Simulation summary

Formula  Symmetry  Case  Functional  Remark  Result  expt.
rhombohedral Mo4W  R-3m, no. 166  -  DFT-PBEsol  without LO-TO splitting  highest-frequency Γ mode without LO–TO splitting 247 cm-1  -
orthorhombic Ta2O5 (tantalum pentoxide)  Fdd2, no. 43  constrained to the V2O5 lattice  DFT-PBEsol  doubtful  calculated smallest valence-to-conduction band gap at the same k-point 2.547 eV  unstrained Ta2O5 (Amm2): band gap 4.0 eV (powder, diffuse reflectance)
orthorhombic Pt2Ti  Cmcm, no. 63  -  DFT-r2SCAN  -  B0 219 GPa  -
NiAg4Al5  P4/mmm  -  DFT-PBEsol  doubtful: the cell is unstable against strain in DFT  C11 169.7 GPa; C12 94.02 GPa; C13 89.48 GPa; C33 137.9 GPa; C44 -39.50 GPa  -